First-principles data

RhCu2In (I-4m2) / PBEsol / B0 165 GPa
monoclinic PtPdSi2 (P21/m, #11), neutral V(Pt), 32-atom cell, from the pure elements / r2SCAN / formation enthalpy 2.39 eV
hexagonal Zr3CoNi2Al3 (10-10) surface (P-62m, #189), 5.9 Å film / MS-B86bl / near-Fermi-level density of states (DOS, window half-width ≈ 0.2 eV) 0.895 states/eV per atom
TeSe2, S(Se) in a sheet, 1 in 24 / N12 / ionisation energy 5.04 eV
TaMoO4 (I41md), (110) surface, 4.9 Å film / HSE06 (remark: doubtful: it includes the strain energy of another functional's geometry) / surface energy σ 1.44 J/m²
L21 MnRh2Al (110) surface, 6.3 Å film / LDA (remark: doubtful) / spin polarization P close to the Fermi level 36.18 %
YCu4Zn2 (I4/mmm), (100) surface, 9.5 Å film / PBEsol / surface energy σ 1.66 J/m²
tetragonal Hf4NbN4 (I4/m, #87) / MACE-MPA-0 (machine-learned potential) / arithmetic mean of the Voigt and Reuss shear moduli 114.5 GPa / VRH-averaged elastic modulus E 297.7 GPa / C11 380.6 GPa / C12 196.6 GPa / C13 149.1 GPa / C33 483.7 GPa
tetragonal Mg6AuGa (100) surface (I4/mmm, #139), 4.9 Å film / HSE06 (remark: doubtful) / near-Fermi-level density of states (DOS, window half-width ≈ 0.2 eV) 0.333 states/eV per atom
hcp Al (P63/mmc) / r2SCAN / V/N 16.0 Å^3/atom; vs expt.: Al (Fm-3m): volume 16.41 Å³/atom (diffraction)
orthorhombic BaMgLaBiO5 (Imm2, #44) / WC / V/N 15.1 Å^3/atom
Ti6GaSi (P-6m2), neutral Ga-on-Ti antisite (site 1 of 2), 24-atom cell, from the pure elements / r2SCAN / formation enthalpy 0.00 eV
tetragonal chromium monosilicide (CrSi) (P4/nmm, #129), neutral V(Si), 32-atom cell / PBEsol / near-Fermi-level density of states (DOS, window half-width ≈ 0.4 eV) 0.493 states/eV per atom
orthorhombic NiVO4 (Imma, #74), Ta(V), 1 in 6 / HSE06 / theoretical widest band gap in the vicinity of the Fermi level 1.648 eV / theoretical energy gap between occupied and unoccupied states 1.648 eV / total spin moment ms of the cell 5.998 μ_B / maximum spin magnetic moment on a single atom 0.925 μ_B
trigonal Ru3CuAl2 (P-3m1, #164) / HSE06 (remark: doubtful: it includes the strain energy of another functional's geometry) / heat of formation -0.33 eV per atom
tetragonal Zr2FeIn (110) surface (P4/mmm, #123), 6.7 Å film / PBEsol+SOC (remark: doubtful) / maximum spin magnetic moment on a single atom 0.438 μ_B
hexagonal Ti6GeSi2 (10-10) surface (P-62m, #189), 17.8 Å film / SG4 (remark: doubtful: it includes the strain energy of another functional's geometry) / surface energy σ 2.62 J/m²
V4InC2As (P-6m2) / PBEsol / B0 189 GPa
PbAl2ZrO6 (P-3m1), (11-20) surface, 6.9 Å film / r2SCAN+rVV10 / surface energy σ 0.71 J/m²
rhombohedral Ru3Co5Si8 (R3, #146), Ir(Co) (next to 7 Si), 1 in 10 / PET-OMat-S (machine-learned potential) / substitutional energy -0.02 eV
BaTiV2O8 (P-3m1), S substituting for O (1-fold site), 1 in 24 / r2SCAN / substitutional energy 2.13 eV
rhombohedral tantalum disulfide (TaS2) (R-3m, #166), Al(Ta), 1 in 8 / rVV10 / substitutional energy 0.49 eV
rhombohedral Sc4Pt2Ag (0001) surface (R-3m, #166), 22.2 Å film / PBEsol / vacuum work function 2.75 eV
Pb8SeS5Te2 (Fmm2) / EV93 (remark: doubtful) / average electron effective mass 0.48 m₀
TiRu6Al5 (C2/m), Cd substituting for Al (site 1 of 3), 1 in 15 / r2SCAN / cell length a 4.264 angstrom / cell length b 12.75 angstrom / cell parameter along the c axis 6.016 angstrom / average bond length at the dopant site (8 nearest neighbors) 2.666 angstrom / per-atom volume change ΔV/V0 1.276 %
tetragonal Fe3PtNi3 (I4mm, #107) / PBEsol (remark: doubtful: it relaxed to a cell whose proportions differ from the given one's by over 8%) / V/N 11.6 Å^3/atom
trigonal In5GaP2As4 (P3m1, #156), neutral V(As) (site 2 of 4), 48-atom cell / HSE06 / total spin moment ms of the cell 1 μ_B / maximum spin magnetic moment on a single atom 0.070 μ_B
monoclinic Ba2TaN3 (001) surface (C2/c, #15), 13.2 Å film / HSE06 / theoretical E_gap 2.83 eV
tetragonal In7FeP8 (P-4m2, #115), far pair / HSE06 / minimum distance between the two iron atoms 5.831 angstrom
trigonal sodium bismuthide (Na3Bi) (P-3c1, #165) / r2SCAN / heat of formation -0.51 eV per atom; vs expt.: Na3Bi (hexagonal, P63/mmc): formation enthalpy -45.5 kcal/mol (298 K)
rhombohedral potassium tantalate (KTaO3) (R-3, #148), (11-20) slab, 10.9 Å film / HSE06 / electron affinity (EA) 1.41 eV
Al2SnI2Br4 (P1) / LDA (remark: doubtful: it includes the strain energy of another functional's geometry) / heat of formation -1.02 eV per atom